Calculated properties

vacancy-ordered double perovskite PtCs$_2$Cl$_6$ by HSE06 -> computed E$_{gap}$ 3.31 eV [measured: optical gap 2.16 eV (powder)]
RhSr$_4$Br$_3$ (P2/c) by HSE06 -> computed E$_{gap}$ 0.00 eV
C$_9$H$_{15}$N$_3$O (P$\bar{1}$) by HSE06 -> computed E$_{gap}$ 4.76 eV
SnPd$_9$Ge$_2$ (P4/mmm) by HSE06 -> computed E$_{gap}$ 0.00 eV
Au$_{17}$Ba$_2$ (R$\bar{3}$m) by r2SCAN -> computed E$_{gap}$ 0.00 eV
LiPbNpCl6 (P-31c) by HSE06 -> computed E$_{gap}$ 3.65 eV
Pm$_2$NdCs$_3$S$_6$ (C2/m) by HSE06 (remark: 4f levels left out) -> computed E$_{gap}$ 2.99 eV
PmBiO2Br2 (P4mm) by HSE06 (remark: 4f levels left out) -> computed E$_{gap}$ 3.18 eV